{"formula": "NiMo₁₂Si₃", "sg": "Pmmm", "xc": "DFT (PBE)", "cell volume per atom [Å³ per atom]": 14.7}
{"formula": "ordered RbCaAs₀.₅Sb₀.₅", "sg": "P4mm", "case": "(001) in-plane biaxial strain of +0.5%", "xc": "DFT-LDA", "cell volume per atom [Å³ per atom]": 35.6}
{"formula": "Ba₃AsBi", "sg": "P6₃/mmc", "xc": "DFT (PBE)", "cell volume per atom [Å³ per atom]": 44.3}
{"formula": "ZrSb₂ (zirconium diantimonide)", "sg": "Fddd", "case": "(100) in-plane biaxial strain of -1.5%", "xc": "MACE-MPA-0 (machine-learned potential)", "cell volume per atom [Å³ per atom]": 22.6, "measured": "unstrained ZrSb2 (Pnnm): volume 24.13 Å³/atom (diffraction)"}
{"formula": "MnFeB8", "sg": "P2/m", "case": "-3% uniaxial strain along [001]", "xc": "DFT (PBE)", "cell volume per atom [Å³ per atom]": 7.1}
{"formula": "fluorite-type CoSi2", "sg": "Fm-3m", "case": "+0.5% uniaxial strain along [111]", "xc": "DFT-LDA", "cell volume per atom [Å³ per atom]": 12.3, "measured": "unstrained CoSi2 (Fm-3m): volume 12.87 Å³/atom (diffraction)"}
{"formula": "SnCl₄ (tetrachlorostannane)", "sg": "P2/c", "xc": "PET-OMat-S+D3(BJ) (machine-learned potential)", "cell volume per atom [Å³ per atom]": 27.3}
{"formula": "ReGdSr₂O₆", "sg": "Fm3̄m", "xc": "PBE+U", "cell volume per atom [Å³ per atom]": 14.9}